First-principles data

r2SCAN predicts that Tc3N (P6_3/mmc, hexagonal) has a mass density of 10.72 g/cm3, an energy above the lowest-energy combination of other phases of 52 meV/atom, a cohesion energy of 6.04 eV per atom and a Fermi-level density of states of 0.67 per eV per atom.
HSE06 predicts that Zn4Si10O23F2 (P1) has a theoretical band gap of 5.8 eV.
r2SCAN+rVV10 predicts that Zn2AsN3 (Cmc21) has a mass density of 6.02 g/cm3 and a cohesion energy of 3.62 eV per atom.
r2SCAN+U+rVV10 gives CaCuO2 (P4/mmm) a bulk modulus of 140 GPa. Experiment gives it a bulk modulus of 96 GPa.
r2SCAN gives KHgAuSnTe4 (C2, monoclinic) a volume of 37 Å³ per atom.
HSE06 with independent particles gives Hg2CdS3 (C2, monoclinic) (wavelength: 193) an α at 193 nm based on the HSE06 electronic structure of 112.25 per μm and an ion-clamped IPA dielectric constant computed on HSE06 bands of 5.69.
r2SCAN, intrinsic part, bands filled at 300 K predicts that D024 ZrPt3 has a spin-Hall conductivity (SHC) at the r²SCAN level of 52 ħ/e S/cm.
r2SCANh gives dolomite-type BaTi(BO3)2 a static k value of 16. Experiment gives it a static permittivity of 11.5 (ceramic, at microwave frequency).
r2SCAN predicts that Li2MgGa (P-43m, cubic) has a bulk modulus of 37 GPa.
isotropic Eliashberg theory in PBEsol gives rocksalt HoS an isotropic Migdal–Eliashberg critical temperature of 2.2 K.
r2SCAN+U predicts that the (100) surface of monoclinic WO3 (P21/c) has an IP of 8.1 eV.
r2SCAN predicts that ScC6As (P6_3mc, hexagonal) has a static k value of 6.
HSE06 gives Cs2RbCdGaTe4 (P2_12_12_1, orthorhombic) a magnetic moment per atom of 0.0 μ_B/atom.
r2SCAN with the coupling to phonons gives CaC (C2/c) an electronic heat capacity coefficient γ_el (r2SCAN functional) of 1.16 mJ/(mol K²).
HSEsol gives Zn2Pt2SnO8 (Pnnm, orthorhombic) a formation energy per atom of -1.2 eV per atom.
r2SCAN gives the InGeTaO6(110) surface (P4_2nm, tetragonal) a specific surface energy of 1.1 J m-2.